Computed values

Compound & Symmetry & Method & Remark & Result & experiment \\
\hline
Fe2GaAs2 & Pm & r2SCAN & - & maximum magnetic moment on an individual atom 2.83 μB; spontaneous magnetization 0.00 T; spin polarization ratio at the Fermi energy (absolute value) 0.00 %; min(E_non-FM) − E_FM -16 meV per magnetic atom & - \\
MnNiAl₂ & I4/mmm, tetragonal & r2SCAN & - & maximum magnetic moment on an individual atom 3.03 μB; spontaneous magnetization 0.00 T; spin polarization ratio at the Fermi energy (absolute value) 0.00 % & Ni0.5Mn0.5Al (alloy, Pm-3m): saturation moment per atom 0.385 μB (4 K, vibrating sample magnetometry) \\
GaMoF6 & R-3 & r2SCAN+U+rVV10 & the magnetic order is undecided & maximum magnetic moment on an individual atom 1.77 μB; spontaneous magnetization 0.00 T; min(E_non-FM) − E_FM 0.0 meV per magnetic atom & - \\
Pm₃Zn₂ & P4/mmm, tetragonal & r2SCAN & 4f moments left out; the magnetic order is undecided & maximum magnetic moment on an individual atom 0.08 μB; spontaneous magnetization 0.01 T; spin polarization ratio at the Fermi energy (absolute value) 0.00 %; min(E_non-FM) − E_FM 1 meV per magnetic atom & - \\
V₃B₇O₁₂NI & I-4c2, tetragonal & r2SCAN+U & - & maximum magnetic moment on an individual atom 2.13 μB; spontaneous magnetization 0.41 T; spin polarization ratio at the Fermi energy (absolute value) 100 %; min(E_non-FM) − E_FM 6 meV per magnetic atom & - \\
Ba₂Ta₈Nb₇O₃₂ & R3, rhombohedral & r2SCAN & - & maximum magnetic moment on an individual atom 0.11 μB; spontaneous magnetization 0.02 T; spin polarization ratio at the Fermi energy (absolute value) 2 % & - \\
K₅MnZrTaO₅F₆ & P4/nmm, tetragonal & r2SCAN+U+rVV10 & - & maximum magnetic moment on an individual atom 4.14 μB; spontaneous magnetization 0.00 T; min(E_non-FM) − E_FM -33 meV per magnetic atom & - \\
Cr2B5 & P-3m1 & r2SCAN & the magnetic order is undecided & maximum magnetic moment on an individual atom 0.41 μB; spontaneous magnetization 0.00 T; spin polarization ratio at the Fermi energy (absolute value) 0.00 %; min(E_non-FM) − E_FM -4 meV per magnetic atom & - \\
cubic Laves phase LuCo2 & Fd-3m & r2SCAN & - & maximum magnetic moment on an individual atom 1.50 μB; spontaneous magnetization 0.58 T; spin polarization ratio at the Fermi energy (absolute value) 69 %; min(E_non-FM) − E_FM 63 meV per magnetic atom & - \\
LiTiO₂ & Fddd, orthorhombic & r2SCAN+U & - & maximum magnetic moment on an individual atom 0.65 μB; spontaneous magnetization 0.00 T; min(E_non-FM) − E_FM -33 meV per magnetic atom & - \\
Ni3SiO6 & R3 & r2SCAN+U & - & maximum magnetic moment on an individual atom 1.66 μB; spontaneous magnetization 0.52 T; min(E_non-FM) − E_FM 2 meV per magnetic atom & - \\
RbHgZnF6 & F-43m & r2SCAN & the magnetic order is undecided & maximum magnetic moment on an individual atom 0.06 μB; spontaneous magnetization 0.02 T; spin polarization ratio at the Fermi energy (absolute value) 1 %; min(E_non-FM) − E_FM 2 meV per magnetic atom & - \\
BaTi₂VCo₃Sb₄ & R3m, rhombohedral & r2SCAN & - & maximum magnetic moment on an individual atom 0.60 μB; spontaneous magnetization 0.00 T; spin polarization ratio at the Fermi energy (absolute value) 8 % & - \\
KBa₂CrNbReO₉ & P3m1, trigonal & r2SCAN & - & maximum magnetic moment on an individual atom 2.28 μB; spontaneous magnetization 0.06 T; spin polarization ratio at the Fermi energy (absolute value) 100 %; min(E_non-FM) − E_FM 26 meV per magnetic atom & - \\
TaWO5 & C2/c & r2SCAN+U & - & maximum magnetic moment on an individual atom 0.41 μB; spontaneous magnetization 0.00 T; min(E_non-FM) − E_FM -6 meV per magnetic atom & - \\
CsGdS2 & P63/mmc & r2SCAN+rVV10 & - & maximum magnetic moment on an individual atom 6.97 μB; spontaneous magnetization 0.00 T; min(E_non-FM) − E_FM -2 meV per magnetic atom & - \\